Simulation summary

Measurements on ZnS (sphalerite, F-43m) find a band gap of 3.8 eV (p-type). PBE predicts that 15R-ZnS has a calculated direct band gap of 2.039 eV.
GFN1-xTB (tight binding) gives Sn2Ge5Si5 in P3m1, #156 an incompressibility of 67 GPa.
GFN1-xTB (tight binding) predicts that In2Ga5N7 in I-4m2, #119 has an atomic volume of 14.0 Å³ per atom.
r2SCAN gives AuCdIn8 in C222, #21 (remark: doubtful: it includes the strain energy of another functional's geometry) an E_form of -0.06 eV per atom.
In experiments on unstrained InS (Pnnm), the highest zone-centre phonon is 317.6 cm⁻¹ (single crystal, 300 K, Raman scattering). LDA predicts that InS in P-6m2, #187 ((0001) biaxial strain, ε_∥ = +3%, ε_⊥ = 0) (remark: without LO-TO splitting) has a highest optical phonon frequency at Γ of 277 cm^-1.
MACE-MPA-0 (machine-learned potential) predicts that Fe6CuNi in P4/mmm, #123 has an E_form of 0.08 eV per atom.
PET-OMat-S (machine-learned potential) gives GaB4N4P in R3m, #160 an incompressibility of 237 GPa.
PBE gives In2NP in R3m, #160 (ε_biax = +1% in the (0001) plane) a lattice parameter a of 3.919 Å, a cell parameter along the c axis of 38.34 Å, a ρ of 5.364 g/cm^3, an average nearest-neighbor distance ⟨d_NN⟩ of 2.321 Å, a shortest N–neighbor distance in the first coordination shell of 2.185 Å and a longest N bond length in the first coordination shell of 2.338 Å.
PBE predicts that a sheet of InSbSe2Te (on the lattice of BiSbSe2Te) (remark: doubtful) has a conduction band minimum below the vacuum level of 5.04 eV.
LDA gives NiAs-type NiTe in P63/mmc, #194 (uniaxial [0001] strain of -3%) a near-Fermi-level density of states (DOS, window half-width ≈ 0.2 eV) of 0.606 states/eV per atom, an energy relative to the unstrained structure of 6.918 meV atom⁻¹ and a uniaxial stress (tension positive) of -4.107 GPa.
RPBE gives NiAl in Pmmn (on the lattice of NiSi) a near-Fermi-level density of states (DOS, window half-width ≈ 0.2 eV) of 0.543 states/eV per atom and an avg. Fermi velocity v_F of 5.028 10⁵ m/s.
PBE predicts that TaVO5 in Pmn21, #31 (ε_biax = +1.5% in the (100) plane) has a lattice parameter a of 3.713 Å, a lattice constant b of 4.040 Å, a cell parameter along the c axis of 12.67 Å, a ρ of 5.451 g/cm^3, an average nearest-neighbor distance ⟨d_NN⟩ of 1.784 Å and a shortest Ta–neighbor distance in the first coordination shell of 1.820 Å.
GLLB-SC predicts that TaN in I41md, #109 has an electron effective mass of 0.51 mₑ.
PBEsol gives PdB in Pnma, #62 a near-Fermi-level density of states (DOS, window half-width ≈ 0.2 eV) of 0.359 states/eV per atom.
HSE06 gives BaMnSn2 in I4/mmm, #139 a maximum spin magnetic moment on a single atom of 4.145 μB.
HSEsol predicts that a sheet of CoCl2 (uniaxial strain of +2% in the sheet plane, transverse to the shortest primitive vector, no Poisson relaxation) has an IP of 8.19 eV.
HSE06@PBE gives NaBaF3 in Pm-3m, #221 a calculated E_g of 8.39 eV.
WC predicts that ZrSi5C6 in P31m, #157 has an atomic volume of 11.2 Å³ per atom.
EAM (force field) predicts that Fe8Co5Pd3 in Cmm2, #35 ((001) biaxial strain, ε_∥ = +3%, ε_⊥ = 0) (remark: doubtful: it relaxed to a cell whose proportions differ from the given one's by over 8%) has an energy relative to the unstrained structure of 25.79 meV atom⁻¹ and a half-trace of the in-plane stress tensor (compression negative) of 10.58 GPa.
PET-OMat-S (machine-learned potential) predicts that rhombohedral Sb (ε_biax = -1.2% in the (0001) plane) has an energy relative to the unstrained structure of 2.150 meV atom⁻¹ and a half-trace of the in-plane stress tensor (compression negative) of -0.881 GPa.
Experimentally, unstrained TlCl (Pm-3m) has an electronic permittivity of 4.76 (293 K). PBE predicts that TlCl in Fm-3m, #225 (uniaxial [001] strain of +0.75%) has a lowest optical phonon frequency at Γ (imaginary shown as negative) of 55.42 cm^-1 and an average high-frequency dielectric constant of 4.026.
PBEsol gives AgIn in R-3m, #166 ((0001) biaxial strain, ε_∥ = +3%, ε_⊥ = 0) a near-Fermi-level density of states (DOS, window half-width ≈ 0.2 eV) of 0.365 states/eV per atom, an avg. Fermi velocity v_F of 11.72 10⁵ m/s and a half-trace of the in-plane stress tensor (compression negative) of 3.783 GPa.
optB88-vdW predicts that WSnS4 in P3m1 has a near-Fermi-level density of states (DOS, window half-width ≈ 0.2 eV) of 0.234 states/eV per atom.
PBEsol predicts that AgAuTe in Cmcm (-4.5% uniaxial strain along [001]) has a lowest optical phonon frequency at Γ (imaginary shown as negative) of 17.06 cm^-1.